Simulation summary

According to GGA-PBEsol, Fe2PtPd in Pmmm (remark: without LO-TO splitting) has a highest zone-center phonon of 244 cm⁻¹.

According to GGA-PBE, a neutral Al vacancy defect (site 3 of 5) in WMoAl10 in P312 (36-atom cell, from the pure elements) has a formation energy of 1.89 eV.

According to PBE+D3(BJ), W3MoS7Se in P3m1 has a calculated widest gap near the Fermi level of 0.784 eV and a calculated gap between filled and empty levels of 0.784 eV.

According to LDA, LiP5 in Pna2_1 (remark: doubtful: it includes the strain energy of another functional's geometry) has a formation energy of -0.21 eV per atom.

At the r²SCAN level, In3Al2P5 in Imm2 shows a calculated band gap of 1.64 eV. When In3Al2P5 (alloy, P63mc) is measured, the band gap is 2.23 eV (nanostructure, 300 K, photoluminescence).

At the r2SCAN+D4 level, Mg substituting for Zn in wurtzite ZnO in P63mc (5.56% Mg) shows a calculated widest gap near the Fermi level of 1.390 eV and a calculated gap between filled and empty levels of 1.390 eV. In the lab, undoped ZnO (hexagonal, P63mc) shows a band gap of 3.3 eV.

According to GGA-PBEsol, the (11-20) surface of Cd2PCl in P3m1 (8.6 Å film) has an electron affinity of 4.46 eV.

According to MACE-MPA-0 (machine-learned potential), the (110) surface plane of Fe3MnPtNi in P4mm (7.2 Å film) has a surface energy of 2.27 J/m².

According to GGA-PBE, AuGa2 in I4/mcm has a volume of 18.7 Å³ per atom. In the lab, AuGa2 (Fm-3m) shows a volume of 18.57 Å³/atom (diffraction).

According to GGA-PBE, the (11-20) surface of ScAlO3 in R3c (7.6 Å film) (remark: doubtful: it includes the strain energy of another functional's geometry) has a surface energy of 1.36 J/m².

At the PBE0@PBE level, the (010) surface plane of CdZn2Se3 in Imm2 (6.2 Å film) shows an electron affinity of 3.55 eV.

According to LDA, a neutral Ta vacancy defect in WTaS4 in P-3m1 (48-atom cell, from the pure elements) (remark: doubtful: it includes the strain energy of another functional's geometry) has a formation energy of 5.77 eV.

According to PW91, the (11-20) surface plane of HfZr in P-6m2 (9.5 Å film) (remark: doubtful) has a density of states within about 0.2 eV of the Fermi level of 0.887 states/eV per atom.

At the GGA-PBEsol level, the (111) surface plane of Al3Zn in Pm-3m (11.6 Å film) (remark: doubtful: it includes the strain energy of another functional's geometry) shows a surface energy of 0.94 J/m².

At the LDA level, a F-for-O substitution (next to 1 Nb and 2 V) in Nb2WVO8 in P2/m (6.25% F) (remark: doubtful: the cells may differ in a second way, such as a distortion that only some of them made, so their differences needn't come from the stated change) shows a density of states within about 0.4 eV of the Fermi level of 0.414 states/eV per atom, a net spin moment of the cell of 0.000 μB and a largest spin moment on one atom of 0.000 μB.

According to r2SCAN+rVV10, a two-dimensional crystal of TiSnSSe3 in Pm (1 layer) has a density of states within about 0.2 eV of the Fermi level of 0.174 states/eV per atom.

At the r2SCAN+rVV10 level, a two-dimensional crystal of ZrSnS4 in P2/m (1 layer) shows an ionization energy of 6.91 eV.

At the HSE level, Mg3CdZn2O6 in P3m1 shows a calculated widest gap near the Fermi level of 2.617 eV and a calculated gap between filled and empty levels of 2.617 eV.

According to MACE-MPA-0+D3(BJ) (machine-learned potential), BaSrHfTiO6 in Pmmm has a volume of 13.4 Å³ per atom.

At the r²SCAN level, a neutral Si vacancy (site 2 of 2) in Si2CGe in Pmc21 (32-atom cell, from the pure elements) (remark: doubtful: it includes the strain energy of another functional's geometry) shows a formation energy of 1.72 eV.

At the GGA-PBEsol level, LuNi4As2 in P4_2/mnm shows a formation energy of -0.67 eV per atom.

At the GGA-PBE level, the (11-20) surface plane of Cd2Zn3S4Se in R3m (6.0 Å film) shows a surface energy of 0.34 J/m².

At the HSEsol level, AlB2-type titanium diboride shows a calculated band gap of 0.00 eV. Experiment gives TiB2 (P6/mmm) a band gap of 0 eV (a metal, no gap).

According to MS2, the (111) surface plane of diamond (carbon) (6.2 Å film, hydrogen-capped) has an ionization energy of 4.09 eV.